Simulation summary

PBE+SOC predicts that ordered TaAs0.5P0.5 (#44) (-3% biaxial strain in the (001) plane, other dimensions held) has a density of states within about 0.2 eV of the Fermi level of 0.114 states/eV per atom.
HSE06 gives a sheet of ordered AlSe0.5S0.5 (+1.5% biaxial strain in its plane) a calculated smallest direct gap of 2.907 eV.
Experimentally, GaN (P63mc) has a volume of 11.52 Å³/atom (diffraction). Tersoff (force field) gives zinc blende GaN (#216) a volume of 11 Å³ per atom.
B3LYP gives TiSiN2O (#9) (-1.2% biaxial strain in the (010) plane) a calculated smallest direct gap of 4.192 eV.
PBEsol predicts that VWO5 (Amm2) has a lattice constant a of 3.723 Å, a lattice constant b of 3.753 Å, a lattice constant c of 12.47 Å, a density of 6.002 g/cm³ and a mean distance to the nearest neighbour of 1.869 Å.
PBEsol predicts that ordered Ba0.5Sr0.5RuO3 (#44) (-1.5% uniaxial strain along [010]) has a density of states within about 0.2 eV of the Fermi level of 0.529 states/eV per atom, a spin polarisation near the Fermi level of -7.61 %, a largest spin moment on one atom of 1.127 μB, an energy relative to the unstrained cell of 2.587 meV/atom and a uniaxial stress, positive in tension of -4.005 GPa.
rev-vdW-DF2 predicts that BiAuSe2 (#156) has an energy of formation of 0.0 eV per atom.
PBEsol predicts that Zn2Ta (#65) (+1.6% uniaxial strain along [001], other dimensions held) has a calculated band gap of 0.0 eV.